Computed values

[PET-OMat-S (machine-learned potential)] triclinic SnPbSi4Ge6 (P1, #1): G_VRH = 36.99 GPa, Hill Young's modulus EH = 91.26 GPa, maximum zone-centre phonon frequency ω_max of the modelled cell = 439.3 1/cm, mixing enthalpy with respect to Cm SnSi2Ge3 and Cm PbSi2Ge3 = 1.348 meV per atom
[SevenNet-l3i5 (machine-learned potential)] trigonal Si6SnC5 (P31m, #157): G_VRH = 68.83 GPa, Hill Young's modulus EH = 171.9 GPa, maximum zone-centre phonon frequency ω_max of the modelled cell = 951.6 1/cm, mixing enthalpy with respect to P-6m2 SiSn and P-6m2 SiC = 169.8 meV per atom, Poisson's ratio (Hill) = 0.249, longitudinal wave velocity of the polycrystalline aggregate = 7.451 km/s
[MACE-MPA-0 (machine-learned potential)] Sn2SiGeO8 (Immm): G_VRH = 110.6 GPa, Hill Young's modulus EH = 279.8 GPa, maximum zone-centre phonon frequency ω_max of the modelled cell = 820.2 1/cm, Poisson's ratio (Hill) = 0.265, longitudinal wave velocity of the polycrystalline aggregate = 7.561 km/s, polycrystalline transverse sound velocity = 4.278 km/s
[SevenNet-l3i5 (machine-learned potential)] Co2PAs (Pmn21): G_VRH = 56.95 GPa, Hill Young's modulus EH = 152.6 GPa
[SevenNet-l3i5 (machine-learned potential)] orthorhombic TiTaAl4 (Amm2, #38): G_VRH = 35.75 GPa, Hill Young's modulus EH = 97.85 GPa
[MACE-MPA-0 (machine-learned potential)] AlGaSb2 (Pmn21): G_VRH = 25.63 GPa, Hill Young's modulus EH = 65.95 GPa, maximum zone-centre phonon frequency ω_max of the modelled cell = 286.8 1/cm, Poisson's ratio (Hill) = 0.286, calculated Vickers hardness (empirical relation) = 3.870 GPa, longitudinal wave velocity of the polycrystalline aggregate = 4.254 km/s [observed: Al0.5Ga0.5Sb (alloy, F-43m): Knoop hardness = 335 kgf/mm² (polycrystal)]
[PET-OMat-S (machine-learned potential)] orthorhombic Co2Ni2PtCuAl6 (Pmm2, #25): G_VRH = 67.73 GPa, Hill Young's modulus EH = 177.5 GPa, maximum zone-centre phonon frequency ω_max of the modelled cell = 361.3 1/cm, mixing enthalpy with respect to Pmm2 Co2Ni3CuAl6 and Pmm2 Co2Pt3CuAl6 = 9.459 meV per atom
[MACE-MPA-0 (machine-learned potential)] monoclinic SrZrNb2O8 (C2, #5): G_VRH = 36.41 GPa, Hill Young's modulus EH = 99.25 GPa
[PET-MAD-S 1.6+D3(BJ) (machine-learned potential)] monoclinic Bi2Sb2Se3STe2 (Pm, #6): G_VRH = 18.36 GPa, Hill Young's modulus EH = 46.98 GPa, maximum zone-centre phonon frequency ω_max of the modelled cell = 232.3 1/cm, mixing enthalpy with respect to P2/m BiSbSe2Te and P2/m BiSbS2Te = 1.536 meV per atom, Poisson's ratio (Hill) = 0.279
[GGA-PBEsol] cubic KRbHfCl6 (F-43m, #216): G_VRH = 8.54 GPa, Hill Young's modulus EH = 21.92 GPa, maximum zone-centre phonon frequency ω_max of the modelled cell = 340.8 1/cm, Poisson's ratio (Hill) = 0.283, longitudinal wave velocity of the polycrystalline aggregate = 2.845 km/s, polycrystalline transverse sound velocity = 1.565 km/s
[GGA-PBE] cubic ordered HgTe0.75Se0.25 (P-43m, #215) (remark: doubtful): G_VRH = 10.72 GPa, Hill Young's modulus EH = 29.25 GPa, Poisson's ratio (Hill) = 0.364, longitudinal wave velocity of the polycrystalline aggregate = 2.596 km/s, polycrystalline transverse sound velocity = 1.200 km/s, Debye temperature from elastic wave velocities = 122.7 K
[SevenNet-l3i5 (machine-learned potential)] rhombohedral ScGaO3 (R32, #155): G_VRH = 74.52 GPa, Hill Young's modulus EH = 196.6 GPa, elastic stiffness coefficient c11 = 310.7 GPa, elastic stiffness coefficient c12 = 148.5 GPa, elastic stiffness coefficient c13 = 116.4 GPa, elastic stiffness coefficient c33 = 261.3 GPa
[PET-OMAD-S (machine-learned potential)] monoclinic CdHgZn2P2BrCl (Cm, #8): G_VRH = 13.68 GPa, Hill Young's modulus EH = 36.28 GPa, maximum zone-centre phonon frequency ω_max of the modelled cell = 383.2 1/cm, mixing enthalpy with respect to Pmm2 CdHgZn2P2Br2 and Pmm2 CdHgZn2P2Cl2 = 0.924 meV per atom, Poisson's ratio (Hill) = 0.326, longitudinal wave velocity of the polycrystalline aggregate = 3.212 km/s
[PET-OMat-S (machine-learned potential)] tetragonal Ni6TlAlN2 (P4/mmm, #123): G_VRH = 49.08 GPa, Hill Young's modulus EH = 134.6 GPa, elastic stiffness coefficient c11 = 283.7 GPa, elastic stiffness coefficient c12 = 119.6 GPa, elastic stiffness coefficient c13 = 125.6 GPa, elastic stiffness coefficient c33 = 257.7 GPa
[MACE-MPA-0 (machine-learned potential)] rhombohedral TaSiC2 (R3m, #160): G_VRH = 54.73 GPa, Hill Young's modulus EH = 148.0 GPa, elastic stiffness coefficient c11 = 265.7 GPa, elastic stiffness coefficient c12 = 130.7 GPa, elastic stiffness coefficient c13 = 121.1 GPa, elastic stiffness coefficient c33 = 226.6 GPa
[SevenNet-l3i5+D3(BJ) (machine-learned potential)] SnZnSe2 (R3m): G_VRH = 9.19 GPa, Hill Young's modulus EH = 25.05 GPa, elastic stiffness coefficient c11 = 58.40 GPa, elastic stiffness coefficient c12 = 27.04 GPa, elastic stiffness coefficient c13 = 21.53 GPa, elastic stiffness coefficient c33 = 32.69 GPa
[PET-OMAD-S (machine-learned potential)] cubic SnO2 (Pa-3, #205): G_VRH = 101.2 GPa, Hill Young's modulus EH = 260.4 GPa, elastic stiffness coefficient c11 = 324.8 GPa, elastic stiffness coefficient c12 = 141.9 GPa, elastic stiffness coefficient c44 = 108.3 GPa, Poisson's ratio (Hill) = 0.286 [observed: SnO2 (P42/mnm): shear modulus = 98 GPa (polycrystal, ultrasonic), Young's modulus = 263 GPa (298 K), Poisson's ratio = 0.29 (single crystal, Voigt-Reuss-Hill average of ultrasonic elastic constants)]
[MACE-MPA-0 (machine-learned potential)] rhombohedral In2AlGaO6 (R3, #146): G_VRH = 79.49 GPa, Hill Young's modulus EH = 207.8 GPa, maximum zone-centre phonon frequency ω_max of the modelled cell = 628.9 1/cm, mixing enthalpy with respect to R32 InGaO3 and R32 InAlO3 = -1.654 meV per atom, Poisson's ratio (Hill) = 0.307, longitudinal wave velocity of the polycrystalline aggregate = 6.752 km/s
[GGA-PBE] trigonal CdHg2STe2 (P3m1, #156) (remark: doubtful): G_VRH = 12.36 GPa, Hill Young's modulus EH = 33.52 GPa, elastic stiffness coefficient c11 = 57.72 GPa, elastic stiffness coefficient c12 = 32.08 GPa, elastic stiffness coefficient c13 = 25.66 GPa, elastic stiffness coefficient c33 = 67.10 GPa
[GGA-PBEsol] orthorhombic Zn2SnO4 (Pbam, #55): G_VRH = 60.26 GPa, Hill Young's modulus EH = 160.8 GPa
[PET-MAD-S 1.6+D3(BJ) (machine-learned potential)] orthorhombic ordered W0.75Mo0.25O2 (Imm2, #44): G_VRH = 59.53 GPa, Hill Young's modulus EH = 147.9 GPa, maximum zone-centre phonon frequency ω_max of the modelled cell = 747.6 1/cm, Poisson's ratio (Hill) = 0.242
[GGA-PBE] tetragonal RuRhAl2 (P4/mmm, #123): G_VRH = 113.7 GPa, Hill Young's modulus EH = 286.6 GPa, elastic stiffness coefficient c11 = 350.2 GPa, elastic stiffness coefficient c12 = 118.9 GPa, elastic stiffness coefficient c13 = 128.7 GPa, elastic stiffness coefficient c33 = 340.0 GPa
[revPBE+D3] cubic Al3BP4 (P-43m, #215): G_VRH = 60.30 GPa, Hill Young's modulus EH = 150.5 GPa, mixing enthalpy with respect to F-43m BP and F-43m AlP = 155.2 meV per atom, Poisson's ratio (Hill) = 0.248, calculated Vickers hardness (empirical relation) = 9.105 GPa, longitudinal wave velocity of the polycrystalline aggregate = 8.532 km/s
[MACE-MPA-0 (machine-learned potential)] Mn3Fe3Co2 (P-4m2): G_VRH = 78.02 GPa, Hill Young's modulus EH = 196.5 GPa, elastic stiffness coefficient c11 = 281.9 GPa, elastic stiffness coefficient c12 = 3.80 GPa, elastic stiffness coefficient c13 = 119.4 GPa, elastic stiffness coefficient c33 = 176.2 GPa